Simulation summary

When SnCSi10 [C222] is calculated with PBEsol, the CSi5–SnSi5 mixing energy (I-4m2 endmembers as reference) is -31.54 meV/atom.
When the point defect F_O (next to 2 Nb and 1 Ru) in ruthenium niobium oxide (RuNbO4) [Cmmm] (1 in 16) is calculated with PBEsol, the a-axis length is 6.434 Å, the lattice constant b is 6.635 Å, the lattice parameter c is 3.123 Å, the mean distance between the dopant and its 3 nearest neighbours is 2.241 Å and the ΔV/V (per-atom volumes) is 0.669 %.
We ran HSE06@PBE on ilmenite-type zinc metastannate [R-3] and found that its calculated widest gap in the density of states around EF is 3.007 eV and its calculated energy of the lowest unoccupied state relative to the highest occupied state is 3.007 eV. As measured, it has an optical gap of 3.7 eV (at an unstated temperature, by optical absorption).
When the (100) surface of NaNO2 [Imm2] (3.5 Å film) is calculated with LAK (remark: doubtful: it includes the strain energy of another functional's geometry), the E_surf is 0.3 J/m^2.
When a nanosheet of Janus SnSSe (1 layer) is calculated with r2SCAN+rVV10, the cleavage energy Ecl is 0.3 J/m^2.
When the (100) surface of GaB2N3 [Imm2] (6.8 Å film) is calculated with r2SCAN, the electron affinity (EA) is 3.5 eV.
When a lithium thioindate(11-20) slab [R3m] (7.5 Å film) is calculated with HSE06@PBE, the calculated band-gap energy is 3.5 eV. Measurements on bulk LiInS2 (Pna21) find a band gap of 3.59 eV (298 K).
When the point defect Cd_Hg in Ba-Hg compound BaHg [Pm-3m] (1 in 16) is calculated with PBE, the substitution energy is 0.4 eV.
When a nanosheet of ordered MoVSe1.5Te2.5 [Pm] (1 layer) is calculated with LDA, the DOS near EF (about ±0.2 eV) is 0.506 states/eV per atom.
When Ag3In2BiO6 [C2/m] is calculated with r2SCAN, the V/N is 16 Å³ per atom.
We ran PBEsol on ordered AlP0.5As0.5 [R3m] and found that its V/N is 22 Å³ per atom.
When the (10-10) facet of barium strontium oxide (BaSr2O3) [P-3m1] (9.6 Å film) is calculated with MACE-MPA-0 (machine-learned potential), the E_surf is 1.2 J/m^2.